DFT (r2SCAN) gives the (11-20) face of MgZnO2 [No. 156] (4.9 Å slab) a ⟨dNN⟩ of 1.906 Å, a film thickness measured between the outermost atomic centers of 3.274 Å and a smallest interatomic separation of 1.870 Å.
DFT (LDA) predicts that AgInCuSn [No. 31] (remark: doubtful: it includes the strain energy of another functional's geometry) has a ΔHf of 0.1 eV/atom.
DFT (LDA) predicts that the point defect As_In^{0} (site 2 of 2) in InGaAs2 [No. 156] (32 atoms/cell) has a calculated E_LUMO − E_HOMO of 0.000 eV.
When AlYO3 (perovskite, Pnma) is measured, the density is 5.35 g/cm³ (from unit-cell volume). DFT (LDA) gives AlYO3 [No. 156] a length of lattice vector a of 3.301 Å, a unit cell dimension c of 6.043 Å, a crystallographic density Dx of 4.773 g/cc, a ⟨dNN⟩ of 1.959 Å and a smallest interatomic separation of 1.777 Å.
DFT-PBE gives the point defect V_O^{0} (next to 1 Al and 3 Ga) in Al2InGaO6 [No. 164] (vs. pure elements, 30 atoms/cell) an E_f of 5.1 eV.
DFT-PBE gives Li3Cl2Br [No. 156] a bulk modulus B of 23 GPa.
HSE06@PBE gives a neutral O vacancy (next to 1 Ge and 2 Hf) in Hf2SnGeO8 [Cmmm] (24-atom cell) a calculated largest energy gap near the Fermi level of 3.155 eV and a calculated E_LUMO − E_HOMO of 3.155 eV.
PET-OMat-S (machine-learned potential) predicts that NaAgP4Bi2Se12 [P1] has an arithmetic mean of the Voigt and Reuss shear moduli of 7.14 GPa, a modulus of elasticity (Hill average) of 18.67 GPa, a maximum zone-centre phonon frequency ω_max of the modelled cell of 463.6 1/cm, a Hill-averaged Poisson ratio of 0.308, a longitudinal sound speed in the polycrystalline material of 2.323 km/s and a shear sound speed (polycrystalline) of 1.223 km/s.
As measured, ZrO2 (phase not stated) has a band gap of 5.8 eV (gate oxide). DFT (r2SCAN) predicts that the (1 0 0) face of polar orthorhombic ZrO2 (7.9 Å slab) (remark: doubtful: the cells may differ in a second way, such as a distortion that only some of them made, so their differences needn't come from the stated change) has a calculated Eg of 4.0 eV.
When bulk AlH3 (R-3c) is measured, the optical gap is 3.72 eV (powder, UV-vis diffuse reflectance absorption edge). HSE06@PBE predicts that the (0 1 0) face of gamma-AlH3 (11.1 Å slab) has a calculated Eg of 3.9 eV.
hybrid DFT (HSE06) predicts that the point defect Sb_S in MgBe4SSe4 [No. 44] (site fraction 1/5) has a calculated largest energy gap near the Fermi level of 1.748 eV, a calculated E_LUMO − E_HOMO of 1.363 eV, a total magnetic moment per cell of 1 Bohr magnetons and a highest spin moment of any atom of 0.324 Bohr magnetons.
optB88-vdW gives a neutral Ge vacancy in Si7Ge [Cm] (32-atom cell, Si-rich) (remark: doubtful: it includes the strain energy of another functional's geometry) an E_f of 3.3 eV.